Simulation summary

Compound  Symmetry  Case  Method  Remark  Result  measured
Li$_{3}$Sb (lithium antimonide)  P4/mmm  -  DFT-r2SCAN  -  atomic volume 18.5 A^3/atom  Li3Sb (Fm-3m): volume 17.75 Å³/atom (diffraction)
ordered HgSe$_{0.75}$Te$_{0.25}$  P3m1  -  Stillinger-Weber (force field)  -  elastic modulus C$_{44}$ 15.68 GPa; Hill-averaged Poisson ratio 0.343; aggregate compressional wave velocity V$_{P}$ 2.929 km/s; v$_{t}$ (polycrystal) 1.431 km/s; Debye temperature from elastic constants 154.9 K  -
YCd$_{2}$Ge$_{2}$  P$\bar{3}$m1  -  PET-MAD-S 1.6 (machine-learned potential)  -  formation energy per atom -0.37 eV atom⁻¹  -
WSeTe  Pm  -  PBE+D3(BJ)  -  atomic volume 22.9 A^3/atom  -
PtNiAl2  P21  +1.6% biaxial strain in the (010) plane  DFT-PBE  -  strain energy 6.287 meV/atom; ⟨σ$_{∥}$⟩ (tension positive) 4.475 GPa  -
Sr$_{3}$HfMn$_{2}$O$_{9}$  P4mm  -1.5% biaxial strain in the (001) plane  r2SCAN+rVV10  -  net magnetization 0.01 Bohr magnetons per atom  -
AlSbFe2O6  R3  -  DFT-PBE  -  highest spin magnetic moment among all atomic sites 3.444 μB  -
TaWMoS6  P3m1  -0.75% biaxial strain in the (0001) plane  vdW-DF-cx  -  DOS near E$_{F}$ (about ±0.2 eV) 0.263 states/eV per atom  -
Li4CuAsF3  P6/mmm  +2.25% uniaxial strain along [0001]  DFT-PBE  -  DOS near E$_{F}$ (about ±0.2 eV) 0.459 states/eV per atom  -
Sr$_{3}$HfZr$_{2}$O$_{9}$  P4/mmm  +2% uniaxial strain along [001], other dimensions held  DFT-r2SCAN  -  average nearest-neighbor distance ⟨d$_{NN}$⟩ 2.245 Å; min. Hf–1NN distance 2.068 Å; longest Hf–neighbour distance in the first coordination sphere 2.084 Å  -
CdMnSe$_{2}$  Cm  +0.8% biaxial strain in the (010) plane  DFT-PBEsol  -  calculated E$_{g}$ 0.90 eV  -
CsTlAs2F12  P-1  -  DFT-PBE  doubtful  hole effective mass m$_{h}$* harmonically averaged over directions 7.944 m_0  -
Sc2Nb2AuCu  Cm  -1.5% biaxial strain in the (001) plane  PET-OMAD-S (machine-learned potential)  -  atomic volume 17.6 A^3/atom  -
CoCu  P$\bar{6}$m2  -2.4% biaxial strain in the (11-20) plane, other dimensions held  MEAM (force field)  -  strain energy 19.79 meV/atom; ⟨σ$_{∥}$⟩ (tension positive) -12.09 GPa  -
Heusler Ni$_{2}$MnIn  -  -  DFT-PBEsol  -  DOS near E$_{F}$ (about ±0.2 eV) 0.691 states/eV per atom; Fermi-surface average of v$_{F}$ 4.589 10⁵ m/s; spin polarization near the Fermi level -34.68 %; highest spin magnetic moment among all atomic sites 3.549 μB  ordered moment 3.7 μB (for Mn, 15 K, XMCD)
CaPbHfTiO$_{6}$  P$\bar{4}$2$_{1}$m  -  MACE-MPA-0 (machine-learned potential)  -  maximum phonon frequency at Γ (simulation cell) 794.8 cm^-1; relative energy vs. I$\bar{4}$ ordering 0.274 meV/atom  -